## CuCrO2 [C2/m], +1% biaxial strain in the (001) plane, other dimensions held
PBEsol results
maximum spin magnetic moment on a single atom: 2.689 μ_B
strain energy: 1.545 meV per atom
average in-plane normal stress (+ tensile, − compressive): 2.793 GPa
observed: CuCrO2 (R-3m): ordered moment = 2.8 μB (for Cr, give or take 0.2, the largest moment of an elliptical helix, at 5 K, by neutron diffraction, on a single crystal)

## ThAu [Cmcm, #63], biaxially strained by +3% in the (001) plane
r2SCAN results
DOS within ~0.2 eV of E_F: 1.045 states/eV per atom
strain energy: 14.37 meV per atom
average in-plane normal stress (+ tensile, − compressive): 2.708 GPa

## MgZnO2 [R-3m], -0.5% biaxial strain in the (0001) plane
PBE results
remark: without LO-TO splitting
highest phonon wavenumber at q = 0 (without LO–TO splitting): 534 cm⁻¹

## Mg2PbSbBr3 [P4/mmm, #123], under 2 GPa
LDA results
change in cell volume: -4.359 %

## ordered Ga0.875Al0.125P [P-4m2, #115], biaxially strained by +1.2% in the (001) plane
r²SCAN+D3(BJ) results
average volume per atom: 20.3 A^3/atom

## ordered Sn0.5Si0.5O2 [C222_1, #20], biaxially strained by +2% in the (001) plane
PBEsol results
average volume per atom: 16.7 A^3/atom

## TiHf2NbO8 [Cmmm, #65]
PBEsol results
longest Hf–neighbour distance in the first coordination sphere: 2.081 angstrom

## Fe5Co4Mn [P4/mmm, #123]
PBEsol results
ρ_calc: 8.684 g/cm^3
mean nearest-neighbor separation: 2.415 angstrom
a: 2.788 angstrom
average Mn-site bond length (8 nearest neighbors): 2.410 angstrom

## Sc2BiAlO6 [P-6m2, #187]
HSE06 results
theoretical bandgap energy: 2.92 eV

## Pt2Ni2GeSi3 [Pm]
PET-OMat-S (machine-learned potential) results
shear modulus (VRH average): 62.36 GPa
Hill Young's modulus E_H: 165.4 GPa
Hill-averaged Poisson ratio: 0.327
aggregate compressional wave velocity V_P: 4.989 km/s
v_t (polycrystal): 2.532 km/s
elastic-constant Debye temperature T_D: 349.1 K

## Mg3CdZn2Se6 [P3m1, #156]
r2SCAN results
remark: doubtful: it includes the strain energy of another functional's geometry
formation energy per atom: -1.12 eV/atom

## ordered In0.75Ga0.25P0.25As0.75 [R3m, #160], uniaxial strain ∥ [11-20]: +3%
PBEsol results
average volume per atom: 26.5 A^3/atom

## WMoIrPt [Pmm2, #25]
PBE results
DOS within ~0.2 eV of E_F: 0.520 states/eV per atom
mean Fermi velocity ⟨v_F⟩: 5.212 10⁵ m/s
shear modulus (VRH average): 174.3 GPa
Hill Young's modulus E_H: 439.6 GPa
Hill-averaged Poisson ratio: 0.261
aggregate compressional wave velocity V_P: 5.447 km/s

## ordered MgSn0.5Si0.5O3 [R3, #146]
PBE results
average volume per atom: 10.3 A^3/atom

## HfTi2NbSi8 [Amm2, #38], +4.5% (001) biaxial strain, out-of-plane dimension fixed
PBEsol results
theoretical bandgap energy: 0.00 eV

## Ba4FeNiO8 [Pc], +1.5% biaxial strain in the (001) plane
PBE results
average volume per atom: 17.3 A^3/atom

## LaLuTa2O8 [C2, #5]
PBEsol results
a: 7.022 angstrom
cell parameter along the b axis: 11.07 angstrom
c: 5.075 angstrom
ρ_calc: 8.800 g/cm^3
mean nearest-neighbor separation: 1.976 angstrom
conventional-cell β: 129.7 °

## ordered Sn0.25Ge0.5Si0.25O2 [P-1, #2]
PBEsol results
longest O–neighbour distance in the first coordination sphere: 2.055 angstrom

## LiNbO3-type lithium metatantalate
HSEsol results
theoretical bandgap energy: 5.30 eV
observed: optical gap = 4.64 eV (single crystal, optical absorption)

## RhCo3 [P-6m2, #187]
PBE results
formation energy per atom: 0.05 eV/atom

## CoNi2Sn6 [I4/mmm, #139], -2.4% (001) biaxial strain, out-of-plane dimension fixed
PBEsol results
theoretical bandgap energy: 0.00 eV

## Sn2CdSeTe2 [P2_1/m, #11]
PET-OMat-S (machine-learned potential) results
shear modulus (VRH average): 12.89 GPa
Hill Young's modulus E_H: 34.43 GPa

## HfTi2VO8 [P-4m2, #115]
WC results
DOS within ~0.4 eV of E_F: 0.256 states/eV per atom
spin polarization near the Fermi level: 83.77 %
maximum spin magnetic moment on a single atom: 0.880 μ_B

## wurtzite cadmium(II) selenide [P6_3mc, #186]
LDA results
average volume per atom: 26.9 A^3/atom
observed: volume = 28.05 Å³/atom (diffraction)

## BaPbZr2O6 [Pmm2], +3% biaxial strain in the (010) plane, other dimensions held
PET-OMat-S+D3(BJ) (machine-learned potential) results
strain energy: 23.06 meV per atom
average in-plane normal stress (+ tensile, − compressive): 7.310 GPa

## 4H-gold [P6_3/mmc, #194]
PBE results
ρ_calc: 18.21 g/cm^3
mean nearest-neighbor separation: 2.913 angstrom
a: 2.913 angstrom
c: 9.775 angstrom
average Au-site bond length (12 nearest neighbors): 2.940 angstrom
observed: Au (Fm-3m): density = 19.32 g/cm³ (cast)

## CdMnO2 [C2/m, #12], uniaxial ε_[100] = +1.6%, ε_⊥ = 0
PBE results
maximum spin magnetic moment on a single atom: 4.365 μ_B
strain energy: 1.401 meV per atom
longitudinal stress in uniaxial tension (+) or compression (−): 2.545 GPa

## NaO (disodium peroxide) [Immm, #71], -3.6% (010) biaxial strain, out-of-plane dimension fixed
HSE06@PBE results
theoretical bandgap energy: 3.91 eV

## LaB6 [Pm-3m]
r²SCAN+rVV10 results
DOS within ~0.2 eV of E_F: 0.123 states/eV per atom

## BiSbO4 [Pnna], at 5 GPa
HSEsol results
theoretical minimum vertical band gap: 4.366 eV

## InBSb2 [P-4m2, #115], biaxially strained by -2% in the (001) plane
PBE results
perpendicular strain ε_⊥ along the (001) normal: 1.620 %

## LaScAl2O6 [R32]
PBEsol results
m_h* (harmonic average over directions): 0.982 m_0